First-principles data

crystal & symmetry & case & method & result & experiment \\
\hline
O$_{7}$RhSr$_{3}$Zr & I4mm, no. 107 & - & HSE06 hybrid DFT & theoretical band gap 0.0 eV & - \\
MgLu2O4 & I4/mmm & on the lattice of MgSc2O4 & LAK & theoretical band gap 4.0 eV & - \\
Ge$_{3}$Si & P3m1, no. 156 & - & LAK & theoretical smallest direct gap 0.751 eV & - \\
gallium(II) sulfide & - & nanosheet, +1.2% biaxial strain in its plane & WC & lowest optical phonon at the zone centre (negative if imaginary) 66.78 cm⁻¹ & - \\
SmSI-type hafnium nitride chloride & - & +0.8% biaxial strain in the (0001) plane & PBE+D3(BJ) & static permittivity 11 & - \\
C$_{3}$NbTa$_{2}$ & Immm, no. 71 & - & DFT (PBEsol) & energy of formation -0.7 eV/atom & - \\
As$_{2}$CdHfO$_{8}$ & I$\bar{4}$m2, no. 119 & -2.4% biaxial strain in the (001) plane & DFT (PBEsol) & mean in-plane stress, positive in tension -6.850 GPa & - \\
chromium gallium carbide MAX phase & - & +1.5% uniaxial strain along [1-100] & DFT (PBEsol) & density of states within about 0.2 eV of the Fermi level 0.861 states/eV per atom; energy relative to the unstrained cell 2.042 meV/atom; uniaxial stress, positive in tension 4.186 GPa & - \\
CdPbTi$_{2}$ & Pmmm, no. 47 & - & DFT (PBEsol) & density of states within about 0.4 eV of the Fermi level 0.927 states/eV per atom & - \\
As$_{2}$Cu$_{4}$FeO$_{10}$ & P$\bar{1}$, no. 2 & - & PBE+U & volume 12 Å³/atom & - \\
2H-SiC & P63mc & started as wurtzite & DFT (PBEsol) & theoretical band gap 2.2 eV & band gap = 3.3 eV (2H, 298 K, indirect, approximate) \\
Li2GaAlGe2 & Ima2 & - & PET-OMat-S (machine-learned potential) & volume 18 Å³/atom & - \\
Ba2SeS & P4/mmm & +2.4% biaxial strain in the (001) plane & MACE-MPA-0+D3(BJ) (machine-learned potential) & energy relative to the unstrained cell 12.28 meV/atom; mean in-plane stress, positive in tension 2.244 GPa & - \\
ScB2N3 & P63/mmc & on the lattice of AlB2N3 & rev-vdW-DF2 & density of states within about 0.4 eV of the Fermi level 0.610 states/eV per atom & - \\
Mg$_{3}$S$_{2}$Se & Cm, no. 8 & - & DFT (PBEsol) & mean electron mass 0.23 m_e & - \\
CdHgTe$_{2}$ & P$\bar{4}$m2, no. 115 & - & DFT (PBEsol) & lattice constant a 4.604 Å; lattice constant c 6.495 Å; density 6.853 g/cm³; mean distance to the nearest neighbour 2.815 Å & - \\
Al$_{3}$In$_{2}$N$_{7}$Sc$_{2}$ & R3m, no. 160 & -3% biaxial strain in the (0001) plane & DFT (PBEsol) & mean electron mass 0.47 m_e & - \\
AsIn$_{3}$P$_{2}$ & Cm, no. 8 & - & DFT (PBEsol) & volume 26 Å³/atom & - \\
MoO$_{7}$SiZn$_{2}$ & Cm, no. 8 & - & DFT (PBEsol) & volume 12 Å³/atom & - \\
HfO$_{8}$Sn$_{3}$ & P2/m, no. 10 & on the lattice of HfTi3O8 & DFT (PBE) & theoretical band gap 2.9 eV & - \\
LuTl$_{3}$ & Pm$\bar{3}$m, no. 221 & - & DFT (PBE) & volume 27 Å³/atom & volume = 24.94 Å³/atom (diffraction) \\
Hf$_{2}$Si$_{4}$TiZr & Pmm2, no. 25 & - & r2SCAN meta-GGA & theoretical band gap 0.0 eV & - \\
tantala & Pmmn, no. 59 & - & DFT-LDA & theoretical band gap 2.1 eV & Ta2O5 (phase not stated): band gap = 3.9 eV \\
orthorhombic ruthenium ditelluride & - & - & DFT (PBEsol) & volume 22 Å³/atom & volume = 22.66 Å³/atom (diffraction) \\